Q: What does r²SCAN give for hexagonal Hf2InN (P6_3/mmc, No. 194)?
A: The atomic volume is 16.7 A^3/atom.

Q: What does r²SCAN give for rutile PdO2?
A: The atomic volume is 10.7 A^3/atom.

Q: What does r2SCAN+rVV10 give for CaS3 (Aea2)?
A: The atomic volume is 21.9 A^3/atom.

As measured, Li3LaBi2 (P-3m1) has a volume of 24.06 Å³/atom (200 K, diffraction).
Task: estimate the HSE result for Li3LaBi2 (P-3m1).
Answer: atomic volume 24.3 A^3/atom

Task: estimate the HSE result for orthorhombic Sb2SiO5 (Cmc2_1, No. 36).
Answer: atomic volume 13.9 A^3/atom

Experimentally, Ca3SnO (Pm-3m) has a volume of 22.59 Å³/atom (diffraction).
Q: What does r²SCAN give for inverse perovskite Ca3SnO?
A: The atomic volume is 22.4 A^3/atom.

Q: What does r2SCAN+rVV10 give for HfSe5 (Cmcm)?
A: The atomic volume is 26.0 A^3/atom.

Q: What does r²SCAN give for CuInSeS (I212121)?
A: The atomic volume is 22.8 A^3/atom.

Task: estimate the r²SCAN result for cubic Y6Ga2N (Fm-3m, No. 225).
Answer: atomic volume 23.9 A^3/atom

Task: estimate the r²SCAN result for tetragonal Mg7Pt2Au2 (I4/mmm, No. 139).
Answer: atomic volume 17.6 A^3/atom

Experimentally, ThSb (Fm-3m) has a volume of 31.52 Å³/atom (diffraction).
Task: estimate the r2SCAN+rVV10 result for NaCl-type ThSb.
Answer: atomic volume 32.0 A^3/atom

Q: What does r²SCAN give for orthorhombic Co2FeO4 (Imma, No. 74)?
A: The atomic volume is 9.9 A^3/atom.